Simulation summary

formula & symmetry & system & method & remark & result & measured \\
\hline
ordered Mn3Al0.5Ga0.5C & Fm-3m & spins ferromagnetic & WC & - & D(E) averaged from about 0.2 eV below to about 0.2 eV above EF 0.738 states/eV per atom; spin polarization near the Fermi level -39.22 %; largest local magnetic moment (spin contribution) 1.289 Bohr magnetons & - \\
CsCl-type PtAl & - & - & DFT (PBE) & - & D(E) averaged from about 0.2 eV below to about 0.2 eV above EF 0.340 states/eV per atom; average vF 9.362 10⁵ m/s & - \\
Hf3TiN4 & Pm-3m & - & DFT (PBE) & - & D(E) averaged from about 0.2 eV below to about 0.2 eV above EF 0.382 states/eV per atom & - \\
tin zinc selenide (Sn2ZnSe3) & I4/mmm & on the lattice of Pb2ZnSe3 & rev-vdW-DF2 & doubtful & D(E) averaged from about 0.2 eV below to about 0.2 eV above EF 0.081 states/eV per atom & - \\
Co & Fm-3m & - & DFT (r2SCAN) & - & D(E) averaged from about 0.2 eV below to about 0.2 eV above EF 0.646 states/eV per atom; average vF 5.394 10⁵ m/s; spin polarization near the Fermi level -60.74 %; Hill shear modulus 104.8 GPa; E_VRH 269.6 GPa; c11 282.2 GPa & Young's modulus = 199.7 GPa (β (fcc), 298 K), C11 = 225 GPa (298 K); Co (P63/mmc): shear modulus = 76.532 GPa \\
LiAg2Sn & Fm-3m & on the lattice of LiPd2Sn & DFT (r2SCAN) & - & D(E) averaged from about 0.2 eV below to about 0.2 eV above EF 0.194 states/eV per atom; average vF 13.75 10⁵ m/s & - \\
Fe2PCl & P4mm & - & r2SCAN+rVV10 & - & D(E) averaged from about 0.2 eV below to about 0.2 eV above EF 0.524 states/eV per atom; average vF 3.205 10⁵ m/s; spin polarization near the Fermi level 5.33 %; largest local magnetic moment (spin contribution) 2.586 Bohr magnetons & - \\
Fe3CoS2Se2 & Pm & -3% uniaxial strain along [100], other dimensions held & DFT (PBEsol) & - & D(E) averaged from about 0.2 eV below to about 0.2 eV above EF 0.741 states/eV per atom; elastic strain energy 10.95 meV atom⁻¹; uniaxial stress (tension positive) -9.139 GPa & - \\
tantalum molybdenum selenide (TaMoSe4) & - & nanosheet & DFT (PBE) & - & D(E) averaged from about 0.2 eV below to about 0.2 eV above EF 0.564 states/eV per atom & - \\
fluorite-type PtSn2 & - & - & revPBE & - & D(E) averaged from about 0.2 eV below to about 0.2 eV above EF 0.365 states/eV per atom & - \\
intermetallic Fe2PtNi & P2/m & +3% uniaxial strain along [010], other dimensions held & DFT (PBEsol) & - & D(E) averaged from about 0.2 eV below to about 0.2 eV above EF 0.985 states/eV per atom; spin polarization near the Fermi level -63.70 %; largest local magnetic moment (spin contribution) 2.839 Bohr magnetons & - \\
Hg3Bi2 & P-3m1 & - & RPBE & doubtful & D(E) averaged from about 0.2 eV below to about 0.2 eV above EF 0.497 states/eV per atom & - \\
ordered Hf0.25Ti0.75Si0.5Ge0.5 & Pm & +2% uniaxial strain along [100] & PW91 & - & D(E) averaged from about 0.2 eV below to about 0.2 eV above EF 0.310 states/eV per atom; elastic strain energy 4.273 meV atom⁻¹; uniaxial stress (tension positive) 4.344 GPa & - \\
aluminum phosphide (AlP) & P-6m2 & at 2 GPa & DFT (LDA) & - & D(E) averaged from about 0.2 eV below to about 0.2 eV above EF 0.315 states/eV per atom; average vF 11.41 10⁵ m/s; ΔH relative to P63/mmc -231.9 meV atom⁻¹ & - \\
TiPdGe & P-62m & - & LDA (VWN) & - & D(E) averaged from about 0.2 eV below to about 0.2 eV above EF 0.512 states/eV per atom & - \\
ordered TiSi0.5Ge0.5 & Immm & - & DFT (PBE) & - & D(E) averaged from about 0.2 eV below to about 0.2 eV above EF 0.647 states/eV per atom; average vF 3.295 10⁵ m/s & - \\
intermetallic RhCuAl4 & Cmmm & at 15 GPa & PW91 & - & D(E) averaged from about 0.2 eV below to about 0.2 eV above EF 0.378 states/eV per atom & - \\
MnFeCo3Pt3 & P4mm & - & DFT (PBE) & - & D(E) averaged from about 0.2 eV below to about 0.2 eV above EF 0.993 states/eV per atom; spin polarization near the Fermi level -41.99 %; largest local magnetic moment (spin contribution) 3.488 Bohr magnetons & - \\
ordered P2S1.5Se1.5 & Cm & +1.2% biaxial strain in the (001) plane & PBE+D3(BJ) & doubtful & D(E) averaged from about 0.2 eV below to about 0.2 eV above EF 0.118 states/eV per atom & - \\
CsCl-type YCu & - & - & DFT (PBE) & doubtful & D(E) averaged from about 0.2 eV below to about 0.2 eV above EF 0.581 states/eV per atom; average vF 5.873 10⁵ m/s & - \\
intermetallic AgGa2 & P4/mmm & - & DFT (PBEsol) & - & D(E) averaged from about 0.2 eV below to about 0.2 eV above EF 0.319 states/eV per atom; average vF 9.778 10⁵ m/s & - \\
MoVTe4 & P-6m2 & - & DFT (PBEsol) & - & D(E) averaged from about 0.2 eV below to about 0.2 eV above EF 0.293 states/eV per atom; spin polarization near the Fermi level -25.05 %; largest local magnetic moment (spin contribution) 0.829 Bohr magnetons & - \\
vanadium tantalum niobium nitride (VTa2NbN4) & P3m1 & - & DFT (PBE) & - & D(E) averaged from about 0.2 eV below to about 0.2 eV above EF 0.360 states/eV per atom & - \\
lanthanum nickel mercury silicide (LaNiHgSi) & Cmmm & +1% biaxial strain in the (001) plane & DFT (PBE) & - & D(E) averaged from about 0.2 eV below to about 0.2 eV above EF 0.693 states/eV per atom; elastic strain energy 1.906 meV atom⁻¹; average of the two in-plane principal stresses (tension taken as positive) 1.408 GPa & - \\
LaNiCdSi & Cmmm & - & DFT (r2SCAN) & - & D(E) averaged from about 0.2 eV below to about 0.2 eV above EF 0.631 states/eV per atom & - \\
titanium niobium nitride (Ti2NbN3) & Immm & -0.75% uniaxial strain along [100] & DFT (PBE) & - & D(E) averaged from about 0.2 eV below to about 0.2 eV above EF 0.442 states/eV per atom; elastic strain energy 0.688 meV atom⁻¹; uniaxial stress (tension positive) -2.793 GPa & - \\
ordered Sn0.5Ge0.5 & P63/mmc & - & AM05+SOC & - & D(E) averaged from about 0.2 eV below to about 0.2 eV above EF 0.511 states/eV per atom & - \\
PbZn2PSb & P4mm & at 3 GPa & DFT (LDA) & - & D(E) averaged from about 0.2 eV below to about 0.2 eV above EF 0.381 states/eV per atom & - \\
tungsten chromium silicide (WCrSi4) & Cmmm & - & DFT (LDA) & - & D(E) averaged from about 0.2 eV below to about 0.2 eV above EF 0.114 states/eV per atom & - \\
HfZr2CN2 & P3m1 & - & DFT (PBE) & - & D(E) averaged from about 0.2 eV below to about 0.2 eV above EF 0.301 states/eV per atom & - \\
TiHfC2 & P63mc & - & SCAN & doubtful & D(E) averaged from about 0.2 eV below to about 0.2 eV above EF 0.061 states/eV per atom & - \\
gallium bismuth iodide (Ga2BiI) & P-6m2 & - & optB88-vdW & - & D(E) averaged from about 0.2 eV below to about 0.2 eV above EF 0.299 states/eV per atom & - \\